{"compound": "cubic perovskite O3SrTi", "system": "+4.5% [001]/[110] shear strain", "method": "LDA", "computed energy gap [eV]": 1.7, "measured": "unstrained O3SrTi (Pm-3m): band gap 3.24 eV (powder, diffuse reflectance)"}
{"compound": "triclinic Mg3N4PbSr", "space_group": "P1, no. 1", "system": "P1 chemical order, 46% hetero-pairs", "method": "PET-MAD-S 1.6+D3(BJ) (machine-learned potential)", "Voigt–Reuss–Hill shear modulus [GPa]": 50.85, "VRH Young's modulus [GPa]": 130.0, "frequency of the highest optical mode at Γ in the computed cell [1/cm]": 652.5, "Poisson's ratio (Voigt–Reuss–Hill average)": 0.278, "polycrystalline longitudinal sound velocity [km/s]": 5.560, "shear sound speed (polycrystalline) [km/s]": 3.084}
{"compound": "tetragonal AsBIn2P2", "space_group": "I-4m2, no. 119", "method": "WC", "electronic DOS in a window of about ±0.2 eV centered on the Fermi energy [states/eV per atom]": 0.070}
{"compound": "thiospinel CuRh2S4", "method": "SCAN", "remark": "doubtful: it includes the strain energy of another functional's geometry", "formation enthalpy [eV atom⁻¹]": -0.6}
{"compound": "U3RuRh2Sn3", "space_group": "P-6", "system": "+1% biaxial strain in the (0001) plane", "method": "PBEsol", "a [Å]": 7.301, "c-axis length [Å]": 3.941, "crystal density [g/cm³]": 12.57, "mean distance to the closest neighbouring atom [Å]": 2.789, "minimum first-shell distance around U [Å]": 2.915, "first-shell U bond distance (max.) [Å]": 3.323}
{"compound": "tetragonal AuNi6Rh", "space_group": "P4/mmm, no. 123", "method": "PBEsol", "a [Å]": 3.597, "c-axis length [Å]": 7.223, "crystal density [g/cm³]": 11.58, "mean distance to the closest neighbouring atom [Å]": 2.515}
{"compound": "trigonal Cd2Mg3Te6Zn", "space_group": "P3m1, no. 156", "method": "HSE06", "computed direct gap Eg,dir [eV]": 1.928, "harmonic mean of the directional hole effective masses [m_e]": 0.399}
{"compound": "K2BaMnV2O8", "space_group": "P-3m1", "system": "+1% biaxial strain in the (11-20) plane", "method": "r2SCAN", "largest local spin magnetic moment μ_spin [Bohr magnetons]": 4.466, "E(ε) − E(0) [meV atom⁻¹]": 1.119, "average of the two in-plane principal stresses (tension taken as positive) [GPa]": 1.400}
{"compound": "monoclinic C6H9N3Te2", "space_group": "P2_1, no. 4", "method": "PET-MAD-S 1.6+D3(BJ) (machine-learned potential)", "Voigt–Reuss–Hill shear modulus [GPa]": 7.45, "VRH Young's modulus [GPa]": 18.44, "Poisson's ratio (Voigt–Reuss–Hill average)": 0.238}
{"compound": "trigonal LaMnO6Sb", "space_group": "P312, no. 149", "system": "P = 6 GPa", "method": "r2SCAN", "largest local spin magnetic moment μ_spin [Bohr magnetons]": 2.618, "orbital contribution to the magnetic moment of the most magnetic element [Bohr magnetons]": -0.018}
{"compound": "tetragonal FeNTi", "space_group": "P4/nmm, no. 129", "system": "up-down-up-down spin configuration", "method": "r2SCAN", "net magnetic moment μ [Bohr magnetons per atom]": 0.0}
{"compound": "PtS", "space_group": "P42/mmc", "system": "+0.75% biaxial strain in the (001) plane", "method": "PET-OMAD-S (machine-learned potential)", "remark": "without LO-TO splitting", "highest Γ-point phonon frequency [1/cm]": 459}
{"compound": "orthorhombic Ag5Ni3", "space_group": "Amm2, no. 38", "method": "PET-OMat-S (machine-learned potential)", "frequency of the lowest Γ-point optical mode (negative values denote imaginary frequencies) [1/cm]": 73.56}
{"compound": "stibnite S3Sb2", "system": "+1.5% [001]/[010] shear strain", "method": "HSE06+D3", "mean distance to the closest neighbouring atom [Å]": 2.485, "minimum first-shell distance around Sb [Å]": 2.447, "first-shell Sb bond distance (max.) [Å]": 2.831}
{"compound": "cubic Na3SbSe4", "space_group": "I-43m, no. 217", "system": "P = 3 GPa", "method": "PBEsol", "remark": "without LO-TO splitting", "highest Γ-point phonon frequency [1/cm]": 257}
{"compound": "Cd2Pb3O8", "space_group": "C2/m", "system": "on the lattice of Cd2Sn3O8", "method": "r2SCAN", "electron effective mass [m_e]": 0.19}
{"compound": "Ruddlesden-Popper O4SnSr2", "space_group": "I4/mmm, no. 139", "system": "uniaxial strain ε = -3% along [110]", "method": "HSE06", "a [Å]": 4.019, "c-axis length [Å]": 12.70, "crystal density [g/cm³]": 5.798, "mean distance to the closest neighbouring atom [Å]": 2.142, "minimum first-shell distance around Sn [Å]": 2.009, "first-shell Sn bond distance (max.) [Å]": 2.069, "measured": "unstrained O4SnSr2 (K2MgF4 type, I4/mmm): a = 4.037, c = 12.53 Å"}
{"compound": "C12F8AuN5O3", "space_group": "C2", "method": "rVV10", "bulk modulus K [GPa]": 7}
{"compound": "monoclinic AlAu2Ca2Ga3", "space_group": "Cm, no. 8", "system": "uniaxial strain ε = +1.2% along [100]", "method": "PBEsol", "computed energy gap [eV]": 0.0}
{"compound": "monoclinic AsCuK4LiP", "space_group": "Cm, no. 8", "method": "r2SCAN", "electron effective mass [m_e]": 0.29}
{"compound": "tetragonal MnPtRhTa", "space_group": "I-4m2, no. 119", "method": "PET-OMat-S (machine-learned potential)", "bulk modulus K [GPa]": 173}
{"compound": "rhombohedral O7SW4", "space_group": "R3, no. 146", "method": "PBEsol", "power reflection coefficient at 589 nm [%]": 54.92, "RI at 589 nm": 1.854, "optical constant k at λ = 589 nm": 2.882, "RI at 193 nm": 2.123, "optical constant k at λ = 193 nm": 1.388}
{"compound": "tetragonal CaCo2Ge2", "space_group": "I4/mmm, no. 139", "method": "LDA+U", "electronic DOS in a window of about ±0.4 eV centered on the Fermi energy [states/eV per atom]": 0.565}
{"compound": "hexagonal FeSb2Ta6", "space_group": "P-62m, no. 189", "method": "TM", "cell volume per atom [Å³ per atom]": 18}